DFT results

At the PBE+D3(BJ) level, a neutral Al vacancy (site 3 of 4) in ordered AlSe0.25S0.75 (P3m1) (32-atom cell) (remark: doubtful) shows a total spin magnetic moment of the cell of 0.119 Bohr magnetons and a highest spin moment of any atom of 0.006 Bohr magnetons.
According to WC, a (100)-oriented D022 Al3Ti surface (I4/mmm) (5.7 Å film) has a vacuum work function of 4.39 eV.
At the PBE+D3(BJ) level, MoCrO6 (Pm) shows a crystal density of 3.420 g/cm3, a mean nearest-neighbour distance of 1.671 Å, a b of 6.169 Å, a conventional unit cell angle β of 113.7 °, a mean interatomic distance between chromium and its 4 nearest neighbouring atoms of 1.668 Å and a mean interatomic distance between molybdenum and its 4 nearest neighbouring atoms of 1.797 Å.
According to r2SCAN meta-GGA, Sb replacing Sn (next to 4 Si) in Sn2Ge3Si7 (P3m1) (1 in 6) has a near-Fermi-level density of states (DOS, window half-width ≈ 0.4 eV) of 0.185 states/eV per atom.
According to GGA-PBE, an atomically thin sheet of GaAl2In3S6 (remark: doubtful) has an E_vac − E_VBM of 6.60 eV.
At the GGA-PBE level, a neutral O vacancy (site 3 of 3) in KNiP3O9 (R3) (28-atom cell, from the pure elements) shows a defect formation enthalpy ΔHf of 3.77 eV.
According to BLYP, an atomically thin sheet of romarchite (SnO) (2 layers) has an E_vac − E_VBM of 4.33 eV. Experimentally, SnO (P4/nmm) has an ionisation energy of 4.65 eV (film, p-type, measured in air, photoelectron spectroscopy in air).
According to GGA-PBEsol, Zr3Hf3N6S2O (Cm) has a hole conductivity effective mass (directional harmonic mean) of 0.578 m₀ and an energy of mixing ΔE_mix (reference states: HfZrN2O and HfZrN2S, both in space group Cm) of 51.22 meV per atom.
At the PBE+D3(BJ) level, an atomically thin sheet of 3R-TaS2 (2 layers) shows a near-Fermi-level density of states (DOS, window half-width ≈ 0.2 eV) of 0.739 states/eV per atom.
At the PET-MAD-S 1.6 (machine-learned potential) level, BaCd2CTe (P3m1) (remark: without LO-TO splitting) shows a maximum zone-center phonon frequency (no LO-TO splitting) of 430 cm⁻¹.
At the GGA-PBEsol level, a (11-20)-oriented GdLiSe2 surface (R-3m) (8.1 Å film) shows a surface energy σ of 0.78 J/m^2.
At the AM05 level, CdHg4Se5 (I-4m2) (remark: doubtful: it includes the strain energy of another functional's geometry) shows a formation enthalpy of -0.35 eV/atom.
At the DFT-LDA level, ordered ZnSi0.5Ge0.5P2 (I-4) shows a hole conductivity effective mass (directional harmonic mean) of 0.268 m₀, a Voigt–Reuss–Hill shear modulus of 57.24 GPa, an isotropic Young's modulus in the Voigt–Reuss–Hill (VRH) scheme of 142.5 GPa, a largest normal-mode wavenumber at the simulation cell's Brillouin-zone center of 476.7 cm⁻¹, an energy of mixing ΔE_mix (reference states: ZnGeP2 and ZnSiP2, both in space group I-42d) of 0.032 meV per atom and a VRH Poisson's ratio of 0.245.
At the GGA-PBEsol level, VNbN2 (Pmm2) shows a near-Fermi-level density of states (DOS, window half-width ≈ 0.4 eV) of 0.176 states/eV per atom.
According to GGA-PBE, the (11-20) surface of Al2CTe (R3m) (5.4 Å film) has an E_vac − E_CBM of 4.18 eV.
According to r2SCAN meta-GGA, a (110)-oriented B2 FeTi surface (12.4 Å film) (remark: doubtful) has a vacuum work function of 4.55 eV.
According to HSE06 hybrid DFT, the (11-20) surface of In2AsSb (P3m1) (9.0 Å film) has a calculated minimum direct band gap of 1.434 eV. Experiment gives InAs0.50Sb0.50 (alloy, zinc blende, F-43m) a band gap of 0.11 eV (film, 5 K, magneto-infrared transmission).
At the r2SCAN meta-GGA level, ordered Zn0.5Cd0.5Te (P-4m2) shows a compression modulus of 45 GPa.
At the r2SCAN meta-GGA level, tetragonal SiS2 shows a volume per atom of 22.4 Å3/atom. Experimentally, it has a volume of 21.34 Å³/atom (diffraction).
According to PET-OMat-S (machine-learned potential), Cd3HgSe4 (Pc) has a formation enthalpy of -0.51 eV/atom.
According to DFT-LDA, Si2GeC (P-4m2) has a volume per atom of 14.6 Å3/atom.
At the AM05 level, ordered Mg0.25Zn0.125Cd0.625O (Cm) shows an effective mass of electrons of 0.14 m₀.
According to GGA-PBE, a neutral single vacancy in Ni (Fm-3m) (27-atom cell) (remark: doubtful: the k-mesh, or the interpolation on it, may be too coarse) has a total spin magnetic moment of the cell of 16.95 Bohr magnetons.
At the HSE06@PBE level, alpha-quartz SiO2 shows a calculated bandgap of 7.54 eV. In the lab, it shows a band gap of 9.0 eV (quartz, approximate).
At the GGA-PBEsol level, a (11-20)-oriented ordered Mg0.5Zn0.5O surface (P3m1) (9.8 Å film) shows a surface energy σ of 1.25 J/m^2.
At the GGA-PBE level, a (100)-oriented ordered Hf0.5Ti0.5O2 surface (Pmma) (5.8 Å film) (remark: doubtful: it includes the strain energy of another functional's geometry) shows a surface energy σ of 0.85 J/m^2.
At the PBE0@PBE level, Al4Sb3P (P-43m) shows a calculated bandgap of 2.11 eV.
At the GGA-PBE level, AuPd (R-3m) (remark: doubtful) shows a near-Fermi-level density of states (DOS, window half-width ≈ 0.4 eV) of 0.614 states/eV per atom.
According to HSE06+D3(BJ), beta-CsCl has a calculated bandgap of 6.11 eV. When CsCl (Pm-3m) is measured, the band gap is 8.3 eV.
At the TPSS level, As replacing Ge (next to 1 Ge and 3 Si) in ordered Ge0.25Si0.75 (P3m1) (1 in 9) (remark: doubtful: it includes the strain energy of another functional's geometry) shows a substitution energy E_sub of 0.50 eV.
According to HSE06 hybrid DFT, Li4H8O4Br3Cl (Pm) has a calculated max. energy gap near EF of 6.015 eV and a calculated E_gap (HOMO-LUMO) of 6.015 eV.
According to GGA-PBEsol, a (111)-oriented face-centered cubic Al surface (21.0 Å film) has a surface energy σ of 1.01 J/m^2. In the lab, Al (Fm-3m) shows a mean surface energy of 1.1 J/m² (300 K, approximate).